| Crystal | Symmetry | System | Theory | Remark | Result | lab value |
|---|---|---|---|---|---|---|
| ordered ZnSe0.25S0.75 | #215 | - | GGA-PBEsol | without LO-TO splitting | top optical phonon 310 cm-1 | - |
| boehmite (HAlO2) | #36 | - | revPBE | - | calculated smallest direct gap 5.686 eV | - |
| ordered SnS0.5Se0.5 | #8 | - | GGA-PBE | doubtful: it includes the strain energy of another functional's geometry | energy of formation -0.4 eV/atom | - |
| BiSb3SeTe5 | Cm | - | PBE+D3 | - | energy of formation -0.2 eV/atom | - |
| thallium lead iodide | #221 | - | GGA-PBE | - | volume 51 Å³/atom | TlPbI3 (Cmcm): volume 40.81 Å³/atom (diffraction) |
| cubic SrTiO3 | Pm-3m | +1% uniaxial strain along [111] | GGA-PBEsol | without LO-TO splitting | top optical phonon 534 cm-1 | unstrained SrTiO3 (cubic perovskite, Pm-3m): highest zone-centre phonon 546.1 cm⁻¹ (single crystal, 300 K, FTIR reflectivity) |
| aluminum nitride | - | - | r²SCAN | - | bulk modulus 211 GPa | bulk modulus 201 GPa |
| CoPtNi | Imm2 | - | GGA-PBE | - | net moment 1.0 μB/atom | - |
| NaLiTa2O4 | #164 | -0.8% biaxial strain parallel to (0001) | GGA-PBE | - | strain normal to the (0001) plane 0.310 % | - |
| Pd2GeSi2 | I4/mmm | on the lattice of Ni2GeSi2 | GGA-PBE | - | density of states within about 0.2 eV of the Fermi level 0.238 states/eV per atom | - |
| half-Heusler MgCuBi | - | - | r²SCAN | - | volume 21 Å³/atom | - |
| InGa3Sb4 | Pmm2 | - | PET-OMAD-S (machine-learned potential) | - | lowest optical phonon at the zone centre (negative if imaginary) 39.71 cm⁻¹ | - |
| tetragonal lead titanate | - | - | GGA-PBE | - | volume 14 Å³/atom | volume 12.63 Å³/atom (diffraction) |
| BaCaNI | #25 | - | SCAN | - | density of states within about 0.2 eV of the Fermi level 0.059 states/eV per atom | - |
| HfZr2TiN4 | P2/m | - | PET-OMAD-S (machine-learned potential) | - | volume 11 Å³/atom | - |
| Ir2Ni2SiGe3 | Pm | - | PET-OMat-S (machine-learned potential) | without LO-TO splitting | top optical phonon 357 cm-1 | - |
| AlB2-type magnesium diboride | - | pressurized to 9 GPa | r²SCAN | - | volume 9 Å³/atom | MgB2 (P6/mmm) at ambient pressure: volume 9.68 Å³/atom (diffraction) |
| CuCrHfSe4 | #10 | uniaxially strained by -2% along [001] | PET-OMat-S (machine-learned potential) | - | energy relative to the unstrained cell 1.653 meV/atom; uniaxial stress, positive in tension -1.293 GPa | - |
| BN | P-6m2 | -1.6% biaxial strain in the (0001) plane | rev-vdW-DF2 | - | energy relative to the unstrained cell 16.31 meV/atom; mean in-plane stress, positive in tension -18.87 GPa | - |
| FeCoGeSi | P21 | +1.5% biaxial strain in the (001) plane | GGA-PBE | doubtful | density of states within about 0.2 eV of the Fermi level 0.350 states/eV per atom; spin polarisation near the Fermi level -47.29 % | - |
| HfMoS5 | #6 | - | PET-OMAD-S (machine-learned potential) | - | lowest optical phonon at the zone centre (negative if imaginary) -78.20 cm⁻¹ | - |
| Sr2HfFeO6 | Fm-3m | +0.8% biaxial strain in the (001) plane | r²SCAN | - | volume 12 Å³/atom | - |
| Mn21In2B6 | #225 | - | GGA-PBE | - | energy of formation -0.1 eV/atom | - |
| Se | Pmma | +2.4% biaxial strain in the (100) plane, other dimensions held | vdW-DF2 | - | density of states within about 0.2 eV of the Fermi level 0.720 states/eV per atom; energy relative to the unstrained cell 9.172 meV/atom; mean in-plane stress, positive in tension 2.131 GPa | - |
| Ti2SnMoS8 | #12 | - | PET-MAD-S 1.6 (machine-learned potential) | - | energy of formation -1.0 eV/atom | - |
| ordered Sn0.2Si0.8C | #156 | -2.4% biaxial strain parallel to (0001) | GGA-PBE | - | volume 11 Å³/atom | - |
| BaSrSnTiO6 | #47 | +1.5% axial strain along [001] at fixed cross-section | DFT-LDA | - | calculated smallest direct gap 2.774 eV | - |
| wurtzite lithium fluoride | - | -1% biaxial strain parallel to (0001) | GGA-PBEsol | - | volume 10 Å³/atom | unstrained LiF (Fm-3m): volume 8.17 Å³/atom (diffraction) |
| MgGeO2 | P4mm | - | DFT-LDA | doubtful | hole mass (harmonic mean over directions) 3.047 m_e | - |
| VCoB2 | #119 | at the lattice parameters of MnCoB2 | DFT-LDA | - | density of states within about 0.2 eV of the Fermi level 0.458 states/eV per atom | - |
| Y3ErNi4Sb4 | #215 | - | GGA-PBEsol | - | lattice constant a 6.270 Å; density 7.787 g/cm³; mean distance to the nearest neighbour 2.715 Å | - |
| bismuth monotelluride | #225 | - | PBE+D3(BJ) | - | volume 33 Å³/atom | volume 33.85 Å³/atom (diffraction) |